{"formula": "Bi5CuS8", "sg": "C2, no. 5", "xc": "r2SCAN meta-GGA", "Tr(ε_∞)/3": 13.28}
{"formula": "CaAl2As2O7", "sg": "R32", "xc": "r2SCAN meta-GGA", "Tr(ε_∞)/3": 3.00, "isotropic average of the static dielectric tensor": 6.9, "mean polar optical phonon energy [meV]": 62, "average phonon energy [meV]": 51}
{"formula": "ErBiSe3", "sg": "P21/m, no. 11", "xc": "r2SCAN meta-GGA", "Tr(ε_∞)/3": 8.90, "isotropic average of the static dielectric tensor": 27.8, "mean polar optical phonon energy [meV]": 20, "average phonon energy [meV]": 14}
{"formula": "Sb2Te3", "sg": "C2/m", "xc": "r2SCAN+rVV10 and r2SCAN", "Tr(ε_∞)/3": 26.48, "experimental value": "Sb2Te3 (R-3m): electronic permittivity 32.5 (along c)"}
{"formula": "KSn2I5", "sg": "I4/mcm", "xc": "r2SCAN+rVV10 and r2SCAN", "Tr(ε_∞)/3": 6.05}
{"formula": "AgCd2InSe4", "sg": "I-42m, no. 121", "xc": "r2SCAN+rVV10 and r2SCAN", "Tr(ε_∞)/3": 7.33}
{"formula": "Ba2BiO4", "sg": "C2, no. 5", "xc": "r2SCAN meta-GGA", "Tr(ε_∞)/3": 7.20}
{"formula": "Sr2ZrO4", "sg": "Pbam, no. 55", "xc": "r2SCAN meta-GGA", "Tr(ε_∞)/3": 3.80, "isotropic average of the static dielectric tensor": 24.5, "mean polar optical phonon energy [meV]": 61, "average phonon energy [meV]": 37}
{"formula": "RbLi(BH4)2", "sg": "Cmc21", "xc": "r2SCAN meta-GGA", "Tr(ε_∞)/3": 2.44}
{"formula": "K3O(NO2)", "sg": "I4cm", "xc": "r2SCAN meta-GGA", "Tr(ε_∞)/3": 5.19}
{"formula": "Sr5Ca3Si4", "sg": "Pm, no. 6", "xc": "r2SCAN meta-GGA", "Tr(ε_∞)/3": 12.27}
{"formula": "CuZnGaSe3", "sg": "Cm, no. 8", "xc": "r2SCAN meta-GGA", "Tr(ε_∞)/3": 8.58}